{"compound": "orthorhombic BaCO3", "space_group": "Pnma", "method": "r²SCAN0", "E_f [eV atom⁻¹]": -2.49, "experiment": "formation enthalpy = -1213 kJ/mol (witherite)"}
{"compound": "fcc PdH", "method": "PBE0", "E_f [eV atom⁻¹]": -0.14}
{"compound": "monoclinic TaNi3", "method": "r²SCAN0", "E_f [eV atom⁻¹]": -0.20}
{"compound": "huntite-type YAl3(BO3)4", "method": "hybrid DFT (HSE06)", "E_f [eV atom⁻¹]": -2.96}
{"compound": "SbSeI", "space_group": "Pnma", "method": "hybrid DFT (HSE06)", "E_f [eV atom⁻¹]": -0.34, "experiment": "formation enthalpy = -77.31 kJ/mol (powder, 298 K, electromotive force)"}
{"compound": "tetragonal BiOI", "space_group": "P4/nmm", "method": "r²SCAN+D4", "E_f [eV atom⁻¹]": -1.08}
{"compound": "CdP4", "space_group": "P21/c", "method": "LAK", "E_f [eV atom⁻¹]": -0.18}
{"compound": "perite (PbBiO2Cl)", "method": "r²SCAN+D4", "E_f [eV atom⁻¹]": -1.48}
{"compound": "Cs4Ge(P2Se6)2", "space_group": "Pca21", "method": "PBE0", "remark": "it relaxed far from the starting structure", "E_f [eV atom⁻¹]": -0.67}
{"compound": "tetragonal CsPb2Br5", "space_group": "I4/mcm", "method": "optB86b-vdW", "E_f [eV atom⁻¹]": -1.21}
{"compound": "orthorhombic SiS2", "method": "r²SCAN0", "E_f [eV atom⁻¹]": -0.81, "experiment": "formation enthalpy = -0.8658 eV/atom (298 K)"}
{"compound": "LaIn3", "space_group": "Pm-3m", "method": "MS2", "E_f [eV atom⁻¹]": -0.54, "experiment": "formation enthalpy = -49.94 kcal/mol (AuCu3 type, 298 K, DTA)"}
{"compound": "NaYTe4O10", "space_group": "P42/nbc", "method": "BEEF-vdW", "E_f [eV atom⁻¹]": -1.59}
{"compound": "LiI", "space_group": "Fm-3m", "method": "revPBE+D3", "E_f [eV atom⁻¹]": -1.27, "experiment": "formation enthalpy = -270.3 kJ/mol (cubic, 298 K)"}
{"compound": "wurtzite CdSe", "space_group": "P63mc", "method": "r²SCAN+D3", "E_f [eV atom⁻¹]": -0.74, "experiment": "formation enthalpy = -146.2 kJ/mol (α, 298.15 K, vapour pressure)"}
{"compound": "orthorhombic Ta3N5", "method": "r²SCANh", "E_f [eV atom⁻¹]": -1.29, "experiment": "formation enthalpy = -849.8 kJ/mol (powder, high-temperature oxide melt drop solution calorimetry)"}
{"compound": "Y5Sn3", "space_group": "P63/mcm", "method": "r²SCAN+rVV10, corrected for spin-orbit coupling", "E_f [eV atom⁻¹]": -0.90, "experiment": "formation enthalpy = -582.4 kJ/mol (calorimetry)"}
{"compound": "beta-MgMoO4", "method": "LAK", "E_f [eV atom⁻¹]": -2.58, "experiment": "formation enthalpy = -1400 kJ/mol, or -2.419 eV/atom (298 K, Kubaschewski's thermochemical tables)"}
{"compound": "GdRh2Si2", "space_group": "I4/mmm", "method": "rev-vdW-DF2", "E_f [eV atom⁻¹]": -1.10}
{"compound": "Li2SO4·H2O", "space_group": "P21", "method": "HSEsol", "E_f [eV atom⁻¹]": -1.78, "experiment": "formation enthalpy = -411.57 kcal/mol for Li2SO4(H2O) (298 K)"}
{"compound": "Be3Al2Si6O18 beryl", "method": "vdW-DF2", "E_f [eV atom⁻¹]": -3.05, "experiment": "formation enthalpy = -9007 kJ/mol (beryl, 298 K)"}
{"compound": "D024 HfPd3", "space_group": "P63/mmc", "method": "LAK", "E_f [eV atom⁻¹]": -0.73, "experiment": "formation enthalpy = -354 kJ/mol"}
{"compound": "wurtz-stannite Cu2ZnSiS4", "method": "DFT (PBEsol)", "E_f [eV atom⁻¹]": -0.59}
{"compound": "NaLuS2", "space_group": "R-3m", "method": "OFR2", "E_f [eV atom⁻¹]": -1.95}
{"compound": "K3Nb2AsSe11", "space_group": "Cc", "method": "hybrid DFT (HSE06)", "E_f [eV atom⁻¹]": -0.82}
{"compound": "CaAlSiN3", "space_group": "Cc", "method": "vdW-DF3-opt2", "E_f [eV atom⁻¹]": -1.50}
{"compound": "BaEu2ZnO5", "space_group": "Pnma", "method": "r²SCAN+rVV10", "E_f [eV atom⁻¹]": -2.83}
{"compound": "triclinic CuWO4", "method": "r²SCAN+D3", "E_f [eV atom⁻¹]": -1.79, "experiment": "formation enthalpy = -1105 kJ/mol (298 K)"}
{"compound": "rhombohedral Ni3S2", "method": "BLYP", "E_f [eV atom⁻¹]": -0.32, "experiment": "formation enthalpy = -48.5 kcal/mol (heazlewoodite)"}
{"compound": "Mn3B4", "space_group": "Immm", "method": "PBE+D3", "E_f [eV atom⁻¹]": -0.47, "experiment": "formation enthalpy = -236.4 kJ/mol (orthorhombic, 298 K)"}
{"compound": "tetragonal ZnF2", "method": "RPBE", "E_f [eV atom⁻¹]": -2.21, "experiment": "formation enthalpy = -764.4 kJ/mol (298 K, fluorine bomb calorimetry)"}
{"compound": "YbCd6", "space_group": "I23", "method": "HSEsol", "E_f [eV atom⁻¹]": -0.22}